Relaxed structures from a DFT study of K on Mo's site in MoS2 (R3m)

They can include metastable forms and reference structures, such as a clean host or a free molecule. Learned potentials proposed many of the starting structures, and made any amorphous part.

A periodic cell (KMo15S32, charge -1), relaxed in HSE06 with forces of up to 0.19 eV/Å left:
48
Lattice="6.3508 -3.6667 -6.1949 0 7.3333 -6.1949 6.3508 3.6667 6.1949" pbc="T T T"
K 6.351 3.573 -12.16
S 4.757 0.956 -7.757
S 7.948 0.955 -7.758
S 3.262 3.61 -7.78
S 9.442 3.61 -7.781
S 6.352 3.651 -7.799
S 1.855 6.267 -7.757
S 10.848 6.267 -7.759
S 6.353 -1.627 -7.703
Mo 4.768 -0.809 -6.183
Mo 7.941 -0.81 -6.183
Mo 6.353 1.868 -6.221
Mo 1.791 4.545 -6.212
Mo 10.914 4.544 -6.213
Mo 4.818 4.558 -6.229
Mo 7.887 4.559 -6.229
Mo 3.33 7.304 -6.185
Mo 9.372 7.301 -6.187
S 4.752 0.998 -4.659
S 7.954 0.998 -4.66
S 3.284 3.599 -4.659
S 9.42 3.599 -4.66
S 6.353 3.66 -4.663
S 4.872 6.384 -4.661
S 7.832 6.383 -4.661
S 6.353 -1.48 -4.575
S 2.01 6.196 -4.542
S 10.693 6.194 -4.542
S 4.825 -0.932 -1.577
S 7.877 -0.933 -1.578
S 4.784 4.604 -1.55
S 3.159 1.821 -1.512
S 9.547 1.82 -1.511
S 6.353 1.857 -1.544
S 7.921 4.604 -1.55
S 6.352 7.446 -1.496
Mo 6.352 -0.008 -0.032
Mo 4.76 2.771 -0.009
Mo 7.946 2.771 -0.009
Mo 3.172 5.501 -0.024
Mo 6.353 5.545 -0.014
Mo 9.534 5.501 -0.023
S 3.176 1.825 1.516
S 6.353 1.842 1.508
S 9.53 1.823 1.515
S 4.78 4.613 1.521
S 7.926 4.612 1.522
S 6.351 7.464 1.468

A periodic cell (KMo15S32, charge -2, net moment 3 μB), relaxed in HSE06 with forces of up to 0.15 eV/Å left:
48
Lattice="6.3508 -3.6667 -6.1949 0 7.3333 -6.1949 6.3508 3.6667 6.1949" pbc="T T T"
K 6.356 3.661 -12.303
S 6.353 -1.53 -7.798
S 4.76 0.99 -7.756
S 7.948 0.991 -7.757
S 3.238 3.628 -7.757
S 9.47 3.629 -7.758
S 6.354 3.666 -7.779
S 1.856 6.27 -7.8
S 10.854 6.271 -7.8
S 4.834 6.391 -7.756
S 7.875 6.391 -7.756
Mo 4.772 -0.774 -6.197
Mo 7.936 -0.774 -6.197
Mo 3.181 1.837 -6.208
Mo 6.354 1.883 -6.21
Mo 1.72 4.521 -6.196
Mo 10.989 4.522 -6.196
Mo 4.813 4.562 -6.209
Mo 7.896 4.562 -6.209
Mo 3.301 7.26 -6.197
Mo 9.409 7.26 -6.197
S 4.757 1.005 -4.652
S 7.952 1.006 -4.653
S 3.252 3.617 -4.65
S 9.458 3.617 -4.651
S 6.354 -1.464 -4.557
S 6.355 3.668 -4.645
S 4.848 6.385 -4.65
S 7.861 6.385 -4.65
S 1.917 6.232 -4.549
S 10.793 6.233 -4.55
S 3.137 1.816 -1.504
S 6.354 1.842 -1.544
S 9.57 1.817 -1.504
S 4.775 4.581 -1.543
S 7.932 4.582 -1.543
S 6.354 7.385 -1.502
Mo 6.354 0.002 -0.011
Mo 4.764 2.75 -0.006
Mo 7.945 2.75 -0.005
Mo 3.176 5.504 -0.014
Mo 6.354 5.507 -0.005
S 3.135 1.815 1.492
S 6.354 1.839 1.531
S 9.572 1.816 1.492
S 4.772 4.583 1.53
S 7.936 4.583 1.53
S 6.354 7.387 1.491

A periodic cell (KMo15S32, charge +1), relaxed in DD-RSH-CAM:
48
Lattice="6.3508 -3.6667 -6.1949 0 7.3333 -6.1949 6.3508 3.6667 6.1949" pbc="T T T"
K 6.356 3.674 -11.474
S 6.354 3.677 -7.875
S 6.353 -1.754 -7.6
S 1.647 6.391 -7.588
S 11.062 6.393 -7.587
Mo 6.354 1.885 -6.305
Mo 4.81 4.57 -6.29
Mo 7.899 4.571 -6.291
Mo 4.779 -0.772 -6.192
Mo 7.93 -0.772 -6.194
Mo 10.994 4.532 -6.15
Mo 3.302 7.246 -6.201
Mo 9.406 7.246 -6.199
Mo 1.715 4.532 -6.149
S 4.743 1.061 -4.729
S 7.966 1.061 -4.73
S 3.3 3.568 -4.715
S 9.41 3.568 -4.716
S 6.355 3.668 -4.741
S 4.9 6.376 -4.703
S 7.809 6.376 -4.703
S 6.354 -1.181 -4.449
S 2.159 6.091 -4.422
S 10.552 6.093 -4.423
S 4.79 -0.916 -1.626
S 7.919 -0.916 -1.626
S 6.354 1.86 -1.615
S 1.606 4.61 -1.624
S 4.802 4.569 -1.61
S 7.906 4.57 -1.609
S 11.101 4.609 -1.623
S 3.185 7.337 -1.604
S 9.523 7.335 -1.602
S 3.115 1.799 -1.522
S 9.592 1.799 -1.521
S 6.354 7.412 -1.489
Mo 6.354 0.014 -0.097
Mo 4.761 2.744 -0.058
Mo 7.947 2.745 -0.056
Mo 3.197 5.497 -0.098
Mo 9.512 5.496 -0.096
Mo 6.354 5.508 -0.043
S 3.157 1.819 1.499
S 6.354 1.831 1.469
S 9.551 1.819 1.501
S 4.767 4.572 1.474
S 7.941 4.573 1.476
S 6.354 7.342 1.537

A periodic cell (KMo15S32, net moment 1 μB), relaxed in DD-RSH-CAM:
48
Lattice="6.3508 -3.6667 -6.1949 0 7.3333 -6.1949 6.3508 3.6667 6.1949" pbc="T T T"
K 6.361 3.697 -11.583
S 6.355 3.678 -7.868
S 6.353 -1.693 -7.63
S 1.647 6.393 -7.596
S 11.067 6.397 -7.592
Mo 6.354 1.893 -6.296
Mo 4.808 4.569 -6.286
Mo 7.903 4.57 -6.285
Mo 4.782 -0.757 -6.186
Mo 7.924 -0.757 -6.193
Mo 3.283 7.225 -6.205
Mo 9.428 7.228 -6.199
Mo 1.68 4.51 -6.148
Mo 11.03 4.513 -6.149
S 4.738 1.075 -4.722
S 7.969 1.071 -4.724
S 3.286 3.581 -4.708
S 9.425 3.583 -4.707
S 6.355 3.675 -4.736
S 4.889 6.373 -4.706
S 7.82 6.374 -4.704
S 6.352 -1.187 -4.448
S 2.113 6.108 -4.436
S 10.603 6.114 -4.437
S 4.79 -0.92 -1.619
S 7.922 -0.917 -1.617
S 6.353 1.852 -1.611
S 1.604 4.624 -1.619
S 4.793 4.557 -1.602
S 7.912 4.556 -1.601
S 11.103 4.621 -1.617
S 3.194 7.338 -1.599
S 9.515 7.337 -1.599
S 3.105 1.801 -1.513
S 9.6 1.803 -1.509
S 6.354 7.379 -1.499
Mo 6.354 0.014 -0.09
Mo 4.763 2.734 -0.05
Mo 3.193 5.502 -0.091
Mo 9.515 5.501 -0.091
Mo 7.943 2.734 -0.048
Mo 6.353 5.488 -0.038
S 3.141 1.817 1.49
S 6.352 1.824 1.48
S 9.562 1.821 1.496
S 4.761 4.562 1.479
S 7.945 4.563 1.479
S 6.355 7.303 1.538

A periodic cell (KMo15S32, charge -1, net moment 2 μB), relaxed in DD-RSH-CAM with forces of up to 0.14 eV/Å left:
48
Lattice="6.3508 -3.6667 -6.1949 0 7.3333 -6.1949 6.3508 3.6667 6.1949" pbc="T T T"
K 6.355 3.654 -12.284
S 6.354 -1.513 -7.769
S 4.754 0.999 -7.758
S 7.953 0.999 -7.758
S 3.239 3.621 -7.759
S 9.469 3.622 -7.76
S 6.354 3.667 -7.782
S 1.872 6.26 -7.781
S 10.839 6.262 -7.782
S 4.843 6.394 -7.76
S 7.865 6.394 -7.761
Mo 4.778 -0.764 -6.195
Mo 7.931 -0.764 -6.195
Mo 6.354 1.886 -6.211
Mo 1.724 4.52 -6.195
Mo 10.985 4.521 -6.197
Mo 4.814 4.563 -6.213
Mo 7.896 4.564 -6.214
Mo 3.306 7.247 -6.198
Mo 9.404 7.247 -6.2
S 4.751 1.018 -4.651
S 7.957 1.018 -4.651
S 3.257 3.611 -4.651
S 9.452 3.611 -4.653
S 4.86 6.386 -4.652
S 7.85 6.386 -4.653
S 6.355 -1.442 -4.578
S 6.355 3.671 -4.649
S 1.941 6.221 -4.565
S 10.769 6.221 -4.567
S 3.134 1.815 -1.503
S 6.354 1.848 -1.546
S 9.573 1.816 -1.504
S 4.779 4.578 -1.543
S 7.929 4.579 -1.543
S 6.355 7.384 -1.505
Mo 6.354 0.009 -0.015
Mo 4.763 2.748 -0.005
Mo 7.945 2.748 -0.005
Mo 3.18 5.502 -0.014
Mo 6.354 5.508 -0.005
Mo 9.529 5.502 -0.013
S 3.136 1.813 1.496
S 6.354 1.842 1.532
S 9.572 1.813 1.494
S 4.774 4.58 1.531
S 7.933 4.58 1.531
S 6.354 7.384 1.497

A periodic cell (KMo15S32, charge -2, net moment 1 μB), relaxed in DD-RSH-CAM with forces of up to 0.19 eV/Å left:
48
Lattice="6.3508 -3.6667 -6.1949 0 7.3333 -6.1949 6.3508 3.6667 6.1949" pbc="T T T"
K 6.34 3.615 -12.208
S 4.761 0.977 -7.762
S 7.948 0.969 -7.762
S 3.242 3.625 -7.772
S 9.46 3.621 -7.771
S 6.35 3.659 -7.795
S 1.836 6.283 -7.757
S 10.855 6.272 -7.766
S 4.823 6.402 -7.761
S 7.872 6.397 -7.769
S 6.348 -1.585 -7.733
Mo 4.781 -0.781 -6.19
Mo 7.942 -0.795 -6.188
Mo 3.189 1.839 -6.216
Mo 6.355 1.877 -6.22
Mo 1.745 4.527 -6.198
Mo 10.96 4.524 -6.199
Mo 4.813 4.561 -6.225
Mo 7.889 4.56 -6.225
Mo 3.3 7.28 -6.19
Mo 9.387 7.265 -6.192
S 4.758 1.013 -4.657
S 7.953 1.007 -4.658
S 3.27 3.61 -4.655
S 9.433 3.605 -4.66
S 6.351 3.666 -4.662
S 4.858 6.386 -4.667
S 7.839 6.381 -4.659
S 6.351 -1.459 -4.568
S 1.96 6.219 -4.548
S 10.73 6.205 -4.543
S 3.151 1.818 -1.507
S 9.568 1.814 -1.502
S 6.356 1.85 -1.546
S 4.781 4.59 -1.548
S 7.931 4.59 -1.545
S 6.348 7.409 -1.498
Mo 6.353 0 -0.026
Mo 4.764 2.758 -0.009
Mo 7.949 2.755 -0.008
Mo 3.171 5.501 -0.023
Mo 6.356 5.522 -0.009
S 3.163 1.82 1.505
S 6.356 1.839 1.518
S 9.559 1.816 1.499
S 4.774 4.595 1.523
S 7.938 4.594 1.522
S 6.348 7.409 1.487

A periodic cell (KMo15S32, charge -3), relaxed in DD-RSH-CAM with forces of up to 0.14 eV/Å left:
48
Lattice="6.3508 -3.6667 -6.1949 0 7.3333 -6.1949 6.3508 3.6667 6.1949" pbc="T T T"
K 6.355 3.662 -12.364
S 6.354 -1.502 -7.77
S 4.759 1.001 -7.756
S 7.949 1.001 -7.756
S 3.24 3.623 -7.752
S 9.469 3.624 -7.752
S 6.354 3.669 -7.774
S 1.869 6.253 -7.779
S 10.842 6.255 -7.781
S 7.868 6.394 -7.75
S 4.84 6.394 -7.749
Mo 4.77 -0.77 -6.197
Mo 7.938 -0.769 -6.196
Mo 3.193 1.841 -6.2
Mo 9.515 1.842 -6.201
Mo 6.354 1.885 -6.204
Mo 1.706 4.513 -6.198
Mo 11.003 4.514 -6.199
Mo 4.813 4.562 -6.206
Mo 7.897 4.563 -6.207
Mo 3.297 7.26 -6.196
Mo 9.413 7.261 -6.199
S 4.847 6.388 -4.652
S 7.863 6.389 -4.652
S 6.354 -1.481 -4.606
S 4.759 1.01 -4.642
S 7.95 1.01 -4.642
S 3.249 3.621 -4.648
S 9.46 3.622 -4.65
S 6.355 3.673 -4.643
S 1.89 6.244 -4.598
S 10.82 6.245 -4.599
S 3.141 1.814 -1.5
S 6.353 1.843 -1.533
S 9.565 1.815 -1.501
S 4.769 4.582 -1.533
S 7.938 4.582 -1.533
S 6.354 7.369 -1.504
Mo 6.354 -0.002 -0.006
Mo 4.759 2.746 0
Mo 7.949 2.747 0
Mo 6.354 5.505 0
S 3.138 1.81 1.494
S 6.354 1.841 1.532
S 9.569 1.81 1.492
S 4.767 4.583 1.534
S 7.941 4.583 1.534
S 6.354 7.375 1.493

A periodic cell (KMo15S32, charge -4, net moment 1 μB), relaxed in DD-RSH-CAM with forces of up to 0.13 eV/Å left:
48
Lattice="6.3508 -3.6667 -6.1949 0 7.3333 -6.1949 6.3508 3.6667 6.1949" pbc="T T T"
K 6.356 3.667 -12.343
S 6.354 -1.526 -7.792
S 4.764 0.989 -7.757
S 7.944 0.989 -7.757
S 3.236 3.632 -7.754
S 9.473 3.633 -7.754
S 6.354 3.668 -7.774
S 1.85 6.268 -7.788
S 10.861 6.27 -7.79
S 4.83 6.393 -7.749
S 7.879 6.393 -7.749
Mo 4.763 -0.778 -6.197
Mo 7.946 -0.778 -6.196
Mo 3.199 1.845 -6.205
Mo 9.51 1.846 -6.205
Mo 6.354 1.882 -6.207
Mo 1.702 4.51 -6.197
Mo 11.008 4.511 -6.198
Mo 4.81 4.563 -6.207
Mo 7.899 4.563 -6.207
Mo 3.296 7.272 -6.194
Mo 6.355 7.322 -6.202
Mo 9.414 7.272 -6.195
S 9.464 3.626 -4.65
S 4.841 6.386 -4.652
S 7.869 6.387 -4.652
S 6.354 -1.486 -4.575
S 4.763 1.001 -4.647
S 7.946 1.002 -4.647
S 3.246 3.625 -4.65
S 6.355 3.67 -4.646
S 1.885 6.248 -4.575
S 10.826 6.249 -4.576
S 3.143 1.813 -1.499
S 6.353 1.838 -1.533
S 9.563 1.813 -1.5
S 4.767 4.584 -1.535
S 7.94 4.584 -1.535
S 6.354 7.372 -1.503
Mo 4.759 2.747 -0.002
Mo 7.949 2.747 -0.003
Mo 6.354 5.507 -0.002
S 3.14 1.812 1.491
S 6.354 1.837 1.528
S 9.567 1.812 1.49
S 4.764 4.585 1.529
S 7.944 4.585 1.529
S 6.354 7.376 1.489

A periodic cell (KMo15S32, charge -3, net moment 2 μB), relaxed in DD-RSH-CAM with forces of up to 0.14 eV/Å left:
48
Lattice="6.3508 -3.6667 -6.1949 0 7.3333 -6.1949 6.3508 3.6667 6.1949" pbc="T T T"
K 6.356 3.618 -12.316
S 6.354 -1.556 -7.772
S 4.762 0.979 -7.756
S 7.946 0.979 -7.756
S 3.252 3.625 -7.761
S 9.456 3.626 -7.761
S 6.354 3.661 -7.777
S 1.862 6.262 -7.802
S 10.849 6.264 -7.802
S 4.83 6.393 -7.755
S 7.879 6.394 -7.755
Mo 4.766 -0.792 -6.196
Mo 7.943 -0.791 -6.196
Mo 3.193 1.839 -6.206
Mo 9.515 1.84 -6.206
Mo 6.354 1.873 -6.209
Mo 1.749 4.529 -6.198
Mo 10.96 4.53 -6.198
Mo 4.816 4.56 -6.209
Mo 7.894 4.561 -6.209
Mo 3.311 7.287 -6.195
Mo 6.355 7.322 -6.206
Mo 9.399 7.287 -6.196
S 4.76 0.992 -4.65
S 7.948 0.993 -4.65
S 4.846 6.388 -4.651
S 7.864 6.388 -4.651
S 6.354 -1.504 -4.586
S 3.264 3.615 -4.646
S 9.445 3.616 -4.646
S 6.355 3.663 -4.646
S 1.919 6.233 -4.551
S 10.792 6.235 -4.552
S 3.15 1.822 -1.508
S 6.353 1.841 -1.535
S 9.557 1.823 -1.508
S 4.775 4.595 -1.537
S 7.933 4.595 -1.538
S 6.354 7.413 -1.492
Mo 4.761 2.757 -0.005
Mo 7.946 2.758 -0.005
Mo 6.354 5.525 -0.003
S 3.149 1.822 1.496
S 6.354 1.838 1.523
S 9.558 1.823 1.495
S 4.771 4.596 1.528
S 7.937 4.596 1.528
S 6.354 7.417 1.481

A periodic cell (KMo15S32, charge -1), relaxed in DD-RSH-CAM with forces of up to 0.18 eV/Å left:
48
Lattice="6.3508 -3.6667 -6.1949 0 7.3333 -6.1949 6.3508 3.6667 6.1949" pbc="T T T"
K 6.351 3.573 -12.158
S 4.756 0.956 -7.756
S 7.949 0.955 -7.756
S 3.262 3.611 -7.78
S 9.443 3.611 -7.781
S 6.352 3.651 -7.798
S 1.856 6.267 -7.758
S 10.847 6.267 -7.76
S 6.352 -1.625 -7.705
Mo 4.767 -0.811 -6.183
Mo 7.942 -0.812 -6.183
Mo 6.353 1.867 -6.221
Mo 1.789 4.545 -6.212
Mo 10.916 4.544 -6.213
Mo 4.818 4.559 -6.229
Mo 7.887 4.56 -6.23
Mo 3.329 7.304 -6.185
Mo 9.373 7.301 -6.187
S 4.752 0.998 -4.66
S 7.955 0.998 -4.661
S 3.284 3.6 -4.66
S 9.42 3.599 -4.661
S 6.353 3.66 -4.665
S 4.872 6.384 -4.661
S 7.832 6.384 -4.661
S 6.353 -1.477 -4.573
S 2.012 6.195 -4.54
S 10.691 6.193 -4.539
S 4.825 -0.931 -1.577
S 7.877 -0.932 -1.578
S 3.159 1.821 -1.512
S 9.547 1.82 -1.512
S 6.352 1.857 -1.544
S 4.785 4.603 -1.55
S 7.92 4.603 -1.549
S 6.352 7.447 -1.497
Mo 6.352 -0.008 -0.032
Mo 4.76 2.77 -0.009
Mo 7.946 2.77 -0.009
Mo 3.172 5.502 -0.024
Mo 6.353 5.546 -0.015
Mo 9.533 5.501 -0.023
S 3.176 1.825 1.517
S 6.353 1.842 1.508
S 9.53 1.823 1.516
S 4.78 4.612 1.52
S 7.925 4.612 1.521
S 6.351 7.463 1.469

A periodic cell (KMo15S32, charge -2, net moment 3 μB), relaxed in DD-RSH-CAM with forces of up to 0.14 eV/Å left:
48
Lattice="6.3508 -3.6667 -6.1949 0 7.3333 -6.1949 6.3508 3.6667 6.1949" pbc="T T T"
K 6.356 3.66 -12.302
S 6.353 -1.529 -7.799
S 4.759 0.99 -7.756
S 7.948 0.991 -7.756
S 3.238 3.628 -7.757
S 9.47 3.629 -7.757
S 6.354 3.666 -7.778
S 1.857 6.269 -7.802
S 10.853 6.271 -7.802
S 4.834 6.391 -7.756
S 7.875 6.391 -7.756
Mo 4.773 -0.775 -6.197
Mo 7.935 -0.775 -6.197
Mo 3.181 1.837 -6.208
Mo 6.354 1.882 -6.21
Mo 1.721 4.522 -6.196
Mo 10.988 4.523 -6.196
Mo 4.813 4.562 -6.209
Mo 7.897 4.563 -6.209
Mo 3.3 7.259 -6.197
Mo 9.409 7.259 -6.197
S 4.757 1.005 -4.652
S 7.952 1.005 -4.653
S 3.251 3.617 -4.65
S 9.458 3.617 -4.651
S 6.354 -1.462 -4.556
S 6.355 3.667 -4.646
S 4.848 6.385 -4.65
S 7.861 6.385 -4.65
S 1.918 6.232 -4.547
S 10.792 6.233 -4.548
S 3.137 1.816 -1.504
S 6.354 1.841 -1.543
S 9.57 1.817 -1.504
S 4.776 4.581 -1.543
S 7.932 4.581 -1.543
S 6.354 7.386 -1.502
Mo 6.354 0.002 -0.011
Mo 4.764 2.75 -0.006
Mo 7.945 2.75 -0.006
Mo 3.176 5.504 -0.014
Mo 6.354 5.508 -0.005
S 3.135 1.816 1.492
S 6.354 1.839 1.531
S 9.572 1.816 1.491
S 4.772 4.582 1.53
S 7.936 4.582 1.53
S 6.354 7.387 1.491
